Compound  Space group  System  expt.  Method  Remark  Result
NbMoN2  Pmm2, no. 25  -  -  MACE-MPA-0 (machine-learned potential)  -  lowest optical phonon at the zone centre (negative if imaginary) 175.6 cm⁻¹
lithium niobate  R3, no. 146  R3 order with 43% unlike pairs  LiNbO3 (R3c): band gap 4.0 eV (approximate)  GGA-PBEsol  -  calculated band gap 2.45 eV
Cu5FeO4  Aea2, no. 41  -  -  r2SCAN meta-GGA  -  largest spin moment on one atom 3.880 μB
Ta3MoO6  R3, no. 146  -  -  GGA-PBEsol  -  volume 11.1 Å³ per atom
ScAl3O6  R3, no. 146  +2.4% uniaxial strain along [0001]  -  GGA-PBEsol  -  energy relative to the unstrained cell 5.124 meV/atom; uniaxial stress, positive in tension 7.428 GPa
zirconium titanate  Pmn21, no. 31  +1% biaxial strain in the (001) plane  -  GGA-PBEsol  doubtful  hole mass (harmonic mean over directions) 2.601 m_e
CuPbO2  -  sheet  -  GGA-PBE  -  density of states within about 0.2 eV of the Fermi level 0.243 states/eV per atom
GeSi2N4  P21/m, no. 11  -0.8% biaxial strain in the (001) plane  -  GGA-PBE  -  hole mass (harmonic mean over directions) 1.211 m_e; energy relative to the unstrained cell 1.960 meV/atom; mean in-plane stress, positive in tension -3.349 GPa
SZO  R3m, no. 160  -  SrZrO3 (Pnma): formation enthalpy -1767.3 kJ/mol (298 K)  SevenNet-l3i5+D3(BJ) (machine-learned potential)  -  formation energy -3.27 eV per atom
VCr5Co4  P4/mmm, no. 123  -  -  PET-OMat-S (machine-learned potential)  -  volume 11.7 Å³ per atom
Hf2SiN4  Imma, no. 74  -  -  r2SCAN+rVV10  -  calculated band gap 1.46 eV
Ti2HfO5  Cm  +1.2% biaxial strain in the (001) plane  -  GGA-PBE  doubtful: it includes the strain energy of another functional's geometry  energy relative to the unstrained cell -3.380 meV/atom
Sn2Ge3Si3  Cm, no. 8  -1% uniaxial strain along [100]  -  GGA-PBEsol  -  longest distance from Ge to its first shell of neighbours 2.624 Å; mean transverse strain 0.192 %
PZT 50/50  Amm2, no. 38  -  PbZr0.5Ti0.5O3 (alloy): bulk modulus 76 GPa (ceramic, sample possibly porous)  MACE-MPA-0 (machine-learned potential)  -  bulk modulus 65 GPa
MnZn  Pm-3m, no. 221  -  -  PET-OMat-S (machine-learned potential)  not the ground state  shear modulus (Hill average) 30.20 GPa; Young's modulus (Hill average) 81.08 GPa; elastic constant C11 86.96 GPa; elastic constant C12 85.11 GPa; elastic constant C44 96.24 GPa; Poisson's ratio (Hill average) 0.342
ZrTiSi4  Amm2  -  -  GGA-PBE  -  longest distance from Ti to its first shell of neighbours 2.798 Å
AlBAs2  P3m1, no. 156  -  -  HSE03  -  calculated band gap 0.72 eV
GaCu2InO4  C2/m  -  -  MACE-MPA-0 (machine-learned potential)  -  formation energy -1.35 eV per atom
trivanadium tetrasulfide  C2/m, no. 12  spins ferromagnetic  V3S4 (C2/m): a = 12.638, b = 3.294, c = 5.878 Å (single crystal, single-crystal X-ray diffraction, on the paper's own axes)  GGA-PBE  -  lattice constant a 12.63 Å; lattice constant b 3.254 Å; lattice constant c 5.866 Å; density 4.282 g/cm³; mean distance to the nearest neighbour 2.361 Å; β of the conventional cell 115.3 °
Ti2Nb2MoN5  Cm, no. 8  +3.6% biaxial strain in the (001) plane  -  GGA-PBEsol  -  longest distance from Ti to its first shell of neighbours 2.213 Å; strain normal to the (001) plane -2.682 %
Ta3VS10  Pmm2  -  -  GGA-PBE  -  formation energy -0.53 eV per atom
LiCdC12  P6/mmm  -  -  MACE-MPA-0 (machine-learned potential)  doubtful: it relaxed to a cell whose proportions differ from the given one's by over 8%  volume 12.4 Å³ per atom
hafnia  Pbcn, no. 60  -  -  GGA-PBEsol  doubtful  highest zone-centre vibration of the computed cell 784.8 cm⁻¹
Li2PdO2  Immm  -2.25% uniaxial strain along [010], other dimensions held  -  PBE0@PBE  -  calculated band gap 3.86 eV